Computed values

PET-OMat-S (machine-learned potential) run on Nb8MoW in P-1 finished: average volume per atom = 18 Å³/atom
DFT-PBEsol run on Co2 Ga1 La1 in R-3m finished: average volume per atom = 18 Å³/atom
SCAN+rVV10 run on Pt2 S2 Se4 Zr1 in P3m1 finished: average volume per atom = 22 Å³/atom
DFT-r2SCAN run on GaAl6BN8 in F-43m, at 1.5 GPa finished: average volume per atom = 10 Å³/atom
PET-OMat-S (machine-learned potential) run on In1 La1 Mg2 Si1 in I4mm finished: average volume per atom = 24 Å³/atom
PET-OMAD-S (machine-learned potential) run on Al3 As3 In2 P2 in R3m, at 4.5 GPa finished: average volume per atom = 22 Å³/atom
PET-OMAD-S (machine-learned potential) run on ScGaAlN3 in I4mm, at 8 GPa finished: average volume per atom = 9 Å³/atom
SevenNet-l3i5 (machine-learned potential) run on Co1 Ni1 Zn2 in C2/m finished: average volume per atom = 12 Å³/atom
DFT-r2SCAN run on rock-salt BaTe in Fm-3m, -0.75% biaxial strain in the (001) plane finished: average volume per atom = 43 Å³/atom; vs lab value: unstrained BaTe (Fm-3m): volume = 42.62 Å³/atom (diffraction)
rSCAN run on Cu1 In1 Ni1 Zr1 in F-43m finished: average volume per atom = 16 Å³/atom
HISS+SOC run on BaW2S6 in C2/m finished: average volume per atom = 25 Å³/atom
DFT-HSE06 run on B2 Ca1 Hf1 O6 in R-3c finished: average volume per atom = 11 Å³/atom
DFT-HSE06 run on Ga3Al4As7 in I-4m2 finished: average volume per atom = 23 Å³/atom
r2SCAN+D3(BJ)-ATM run on CuAlSe2 in P63/mmc finished: average volume per atom = 22 Å³/atom; vs lab value: CuAlSe2 (I-42d): volume = 21.54 Å³/atom (diffraction)
PET-OMat-S (machine-learned potential) run on Co1 P1 S1 in Pmn21 finished: average volume per atom = 14 Å³/atom
DFT-r2SCAN run on AlB2-type NbB2 in P6/mmm finished: average volume per atom = 9 Å³/atom
PET-OMAD-S (machine-learned potential) run on Hg4Zn3Se2Te5 in R3m, +1.6% biaxial strain in the (11-20) plane finished: average volume per atom = 31 Å³/atom
PET-OMAD-S (machine-learned potential) run on Au2 Mg1 Y1 Zn2 in P-3m1 finished: average volume per atom = 18 Å³/atom
vdW-DF-cx run on IrPtAl2 in Cmmm finished: average volume per atom = 14 Å³/atom
DFT-HSE06 run on Hf3ZrCN3 in Pm-3m, -0.8% biaxial strain in the (110) plane finished: average volume per atom = 12 Å³/atom
DFT-PBEsol run on Mo2RhAl9 in P312 finished: average volume per atom = 15 Å³/atom
DFT-r2SCAN run on Ca1 Cu1 F1 Te1 in P4/nmm, -1.5% biaxial strain in the (001) plane finished: average volume per atom = 19 Å³/atom
HISS run on AlLa2Y in I-4m2 finished: average volume per atom = 31 Å³/atom
MACE-MPA-0+D3(BJ) (machine-learned potential) run on Ag1 Hg2 In1 S4 in I-42m finished: average volume per atom = 25 Å³/atom